Neutral Va_As in ThCr2Si2-type BaPd2As2 in I4/mmm (relative to the pure elements, supercell of 25 atoms) was studied in PBE, where its formation enthalpy equals 0.86 eV. Within PBEsol, NaNbO3 in R3c is found to have an average volume per atom of 11.9 Å^3/atom. In the lab, it shows a volume of 11.93 Å³/atom (84 K, diffraction). The (11-20) face of trigonal Sn3SSeTe in P3m1 (4.2 Å thick film) was studied in PBEsol, where its VBM depth below vacuum equals 4.79 eV. The (10-10) face of trigonal Cs2ZrF6 in P-3m1 (21.4 Å thick film) was studied in HSE06@PBE, where its theoretical electronic band gap equals 8.51 eV. Within r2SCAN, neutral Va_O (6-fold site) in orthorhombic SrCuO2 in Cmcm (relative to the pure elements, supercell of 32 atoms) (remark: doubtful: it includes the strain energy of another functional's geometry) is found to have a formation enthalpy of 4.27 eV. Within LDA+U, cubic NiO in Fm-3m (remark: not the ground state) is found to have a theoretical electronic band gap of 2.19 eV. In the lab, it shows a band gap of 3.6 eV. Within LDA, neutral Va_Nb in orthorhombic BaTaNb2O6 in Amm2 (30 atoms/cell) is found to have a mean outward relaxation of the nearest neighbours around the defect of 0.913 Å and a largest displacement magnitude among host-lattice atoms of 2.179 Å. A (100) surface slab of TiGa3 (ca. 8 Å thick) was studied in PBEsol, where its vacuum work function equals 4.43 eV.